Calculated properties

orthorhombic Ca4Ru3IrGa2Si2 in Fmm2, #42
functional: PET-MAD-S 1.6 (machine-learned potential)
E_form: -0.62 eV/atom

tetragonal CaPtLi2 in P4/mmm, #123
functional: DFT-HSE06
remark: without LO-TO splitting
top zone-centre optical mode: 393 1/cm

InAl2Ga2As5 in Imm2
functional: PET-MAD-S 1.6 (machine-learned potential)
E_form: -0.49 eV/atom

rhombohedral Ca2MgGa3 in R-3m, #166, fixed Ca2MgAl3 cell
functional: DFT-r2SCAN
avg. NN distance rNN: 3.042 Å
average Ga-site bond length (6 nearest neighbors): 2.889 Å

AuRh in P-6m2, on the lattice of IrRh
functional: r²SCAN+SOC
magnetization M: 0.36 μB per atom

cubic CaLaPdAu in F-43m, #216
functional: MACE-MPA-0 (machine-learned potential)
vL (polycrystal): 3.181 km/s
shear sound speed (polycrystalline): 1.526 km/s
elastic-constant Debye temperature TD: 175.1 K

γ-TiCu in P4/nmm, #129, (110) plane strained biaxially by -3%
functional: r²SCAN-L
average volume per atom: 13.7 Å³/atom
measured: unstrained TiCu (P4/nmm): volume = 14.22 Å³/atom (diffraction)

tetragonal ordered Mg0.2Zn0.8O in I4/mmm, #139, (100) plane strained biaxially by -0.75%
functional: DFT-r2SCAN
cell length c: 21.16 Å
density ρ: 6.329 g/cc
avg. NN distance rNN: 2.109 Å
minimum first-shell coordination distance d_min of O: 2.089 Å
longest O–X distance (X = first-shell neighbor): 2.133 Å
lattice strain perpendicular to the (100) planes: 0.607 %

hexagonal Sc3CuIn3Si2 in P-62m, #189
functional: DFT-r2SCAN
E_form: -0.47 eV/atom

tetragonal ordered Cd0.25Hg0.25Zn0.5Se in P-42m, #111
functional: PBEsol+D3(BJ)
average volume per atom: 24.5 Å³/atom

orthorhombic CuInSSe in I212121, #24, under uniaxial strain of -1.5% in the [001] direction
functional: DFT-HSE06
computed bandgap energy: 1.05 eV
measured: unstrained CuInSSe (alloy, I-42d): band gap = 1.2 eV

rhombohedral CuFe2IO6 in R3, #146
functional: LDA+U
magnetization M: 0.00 μB per atom

monoclinic K2GeSeTe in P21/m, #11
functional: r²SCAN+rVV10
computed bandgap energy: 1.02 eV

Sc6AlN7 in R-3
functional: EV93
computed Eg (direct): 1.426 eV

tetragonal LiLa2CuO2S2 in P-4m2, #115, +1.6% biaxial strain parallel to (100), zero out-of-plane strain
functional: DFT-r2SCAN
softest optical mode frequency at q = 0 (negative if unstable): 58.42 1/cm
mean clamped-ion dielectric constant: 5.712
long-wavelength index of refraction (isotropic average): 2.390

tetragonal ordered InP0.25As0.25Sb0.5 in I-4, #82
functional: DFT-PBEsol
remark: without LO-TO splitting
top zone-centre optical mode: 298 1/cm

trigonal TaNbCSe2 in P3m1, #156
functional: r²SCAN+D3(BJ)
remark: without LO-TO splitting
top zone-centre optical mode: 577 1/cm

monoclinic Nb2TaMo in C2/m, #12
functional: r²SCAN+SOC
average volume per atom: 17.3 Å³/atom

monoclinic Na2Cu2ZrTe4 in C2/m, #12
functional: DFT-r2SCAN
average volume per atom: 25.8 Å³/atom

cubic IrSn2 in Fm-3m, #225
functional: vdW-DF3-opt1
average volume per atom: 21.5 Å³/atom
measured: volume = 21.22 Å³/atom (diffraction)

VGe2 in I4/mmm
functional: SCAN
average volume per atom: 14.3 Å³/atom

orthorhombic In4Ga2P3Sb3 in Pmm2, #25
functional: DFT-r2SCAN
softest optical mode frequency at q = 0 (negative if unstable): 32.62 1/cm
lattice thermal conductivity at 300 K, averaged over x, y and z: 9.231 W/(m·K)
lattice thermal conductivity (κxx + κyy + κzz)/3 at 300 K with one isotope per element: 9.294 W/(m·K)

hexagonal ScAlCO in P63mc, #186, under uniaxial strain of -0.8% in the [1-100] direction
functional: DFT-r2SCAN
a-axis length: 3.230 Å
cell length c: 10.21 Å
density ρ: 3.582 g/cc
avg. NN distance rNN: 1.946 Å
minimum first-shell coordination distance d_min of C: 2.027 Å
longest C–X distance (X = first-shell neighbor): 2.036 Å

monoclinic Zr8AgAuIn2 in C2/m, #12
functional: DFT-HSE06
average volume per atom: 21.8 Å³/atom